PBE predicts that Sn₂CaPbO₆ (space group P4/mmm) has a volume of 14 Å³ per atom.
PET-MAD-S 1.6+D3(BJ) (machine-learned potential) predicts that Cu₅Ag₃O₄ (space group Cm) (-0.8% uniaxial strain parallel to [001]) has a volume of 14 Å³ per atom.
r²SCAN gives BiFe (space group Cmcm) (remark: not the ground state) a largest spin moment on one atom of 2.816 μB.
r²SCAN+rVV10 predicts that ZrSnS3Se (space group P3m1) (+1.5% biaxial strain in the (0001) plane) (remark: doubtful: the result may have an error that comes from the set-up or the analysis) has a mean electron effective mass of 0.60 electron masses.
PBEsol predicts that Ga7As6Sb (space group I-4m2) (+0.8% biaxial strain in the (001) plane) has a volume of 24 Å³ per atom.
PET-MAD-S 1.6 (machine-learned potential) predicts that nisbite (nickel diantimonide) (biaxial ε∥ = -1.6%, (010) plane) has a volume of 21 Å³ per atom. Experimentally, unstrained NiSb2 (Pnnm) has a volume of 19.00 Å³/atom (diffraction).
PW91 predicts that Cd₂PbSeTe₂ (space group Imm2) (remark: doubtful) has a hole mass (harmonic mean over directions) of 0.695 m_e.
PBEsol predicts that Sn₃SeTe₂ (space group P-3m1) ((0001)-plane biaxial strain: +2.4%, cell clamped out of plane) has a mean distance to the nearest neighbour of 3.114 Å, a shortest distance from Te to its first shell of neighbours of 3.182 Å and a longest distance from Te to its first shell of neighbours of 3.183 Å.
SevenNet-0 (machine-learned potential) gives ordered Nb₀.₅Ta₀.₅Mo (space group Fm-3m) a volume of 17 Å³ per atom.
PBE gives MoVTiN₃ (space group P3m1) (pressurized to 4 GPa) a density of states within about 0.2 eV of the Fermi level of 0.497 states/eV per atom.
PBEsol predicts that TiWTaN₃ (space group P-6) has a formation energy of -1.2 eV per atom.
r²SCAN gives Pd7Ga3 (space group C2/m) (-3% biaxial strain in the (001) plane, other dimensions held) (remark: doubtful: the average over energy may be far from the value at the Fermi level itself, and can even change the other way) a density of states within about 0.2 eV of the Fermi level of 0.258 states/eV per atom.
SevenNet-0 (machine-learned potential) gives CuNiRh (space group P3m1) an elastic constant C44 of 54.40 GPa, a Poisson's ratio (Hill average) of 0.354, a longitudinal speed of sound in a polycrystal of 5.330 km/s, a transverse speed of sound in a polycrystal of 2.536 km/s and an elastic Debye temperature of 364.6 K.
PBEsol gives PbSi₄ (space group R3m) a formation energy of 0.3 eV per atom.
PBEsol+D3(BJ) gives ordered AlP₀.₂₅As₀.₇₅ (space group Pmm2) ((001)-plane biaxial strain: -2.4%, cell clamped out of plane) a hole mass (harmonic mean over directions) of 0.394 m_e, an energy relative to the unstrained cell of 14.78 meV/atom and a mean in-plane stress, positive in tension of -4.747 GPa.
HSE06 gives BaEuTi2O6 (space group I-42m) a net magnetic moment of 0.7 μB per atom.
PET-MAD-S 1.6 (machine-learned potential) gives NbSiC₂ (space group R3m) an elastic constant C44 of 66.71 GPa, a Poisson's ratio (Hill average) of 0.289, a longitudinal speed of sound in a polycrystal of 8.108 km/s, a transverse speed of sound in a polycrystal of 4.416 km/s and an elastic Debye temperature of 637.2 K.
SevenNet-l3i5 (machine-learned potential) predicts that Li₅In₃O₄ (space group P2) has a lowest optical phonon at the zone centre (negative if imaginary) of -206.0 cm⁻¹.
r²SCAN+D4 predicts that ilmenite-type LiAsO3 (space group R-3) has a volume of 9 Å³ per atom. In the lab, it shows a volume of 9.48 Å³/atom (diffraction).
WC predicts that rock-salt lanthanum phosphide has a volume of 27 Å³ per atom. When LaP (Fm-3m) is measured, the volume is 27.34 Å³/atom (diffraction).
SevenNet-0 (machine-learned potential) gives InTi₂N (space group P6₃/mmc) (-2.25% uniaxial strain parallel to [11-20]) a volume of 14 Å³ per atom.
PBEsol predicts that VTiHf₂O₈ (space group P2) (uniaxially strained by +2.4% along [010], zero transverse strain) has a net magnetic moment of 0.1 μB per atom.
PBEsol gives ordered Al₁.₅Ga₀.₅O₃ (space group R-3) (biaxial ε∥ = +2%, (0001) plane) (remark: doubtful) a hole mass (harmonic mean over directions) of 1.524 m_e.
GFN1-xTB (tight binding) predicts that WMo3S6Se2 (space group Pm) (+1% uniaxial strain along [010]) (remark: doubtful: it relaxed to a cell whose proportions differ from the given one's by over 8%) has a mean electron effective mass of 0.88 electron masses.
r²SCAN+rVV10 predicts that CoFe₆Mn (space group I4/mmm) (remark: doubtful: it includes the strain energy of another functional's geometry) has an energy relative to the P4/mmm order with 0% unlike pairs of -4.250 meV/atom.
r²SCAN predicts that WGeSi₂O₈ (space group Pmmm) has a density of states within about 0.4 eV of the Fermi level of 0.200 states/eV per atom.
PBEsol gives TaNb4CrN6 (space group P3m1) (+1.6% uniaxial strain along [11-20]) a density of states within about 0.4 eV of the Fermi level of 0.307 states/eV per atom, an energy relative to the unstrained cell of 4.128 meV/atom and a uniaxial stress, positive in tension of 8.304 GPa.
LDA predicts that CuPt-ordered Ga₀.₅Al₀.₅As has a formation energy of -0.2 eV per atom.
LDA gives ordered Ge₀.₅Si₀.₅O₂ (space group Cmmm) ([001]–[010] shear strain: +3%) an energy relative to the unstrained cell of 3.971 meV/atom and a shear stress of 5.056 GPa.
HSE06 gives CrTi3ZrN5 (space group I4mm) (-0.8% biaxial strain in the (001) plane) a calculated band gap of 0.0 eV.
rev-vdW-DF2 gives Ge₂Y₂Te₅ (space group P-3m1) (-0.5% uniaxial strain parallel to [1-100]) a lattice constant a of 4.282 Å, a lattice constant c of 17.42 Å, a density of 5.753 g/cm³, a mean distance to the nearest neighbour of 2.986 Å, a shortest distance from Y to its first shell of neighbours of 2.964 Å and a longest distance from Y to its first shell of neighbours of 3.209 Å.
PBEsol gives InAl2Sb3 (space group P3m1) a volume of 31 Å³ per atom.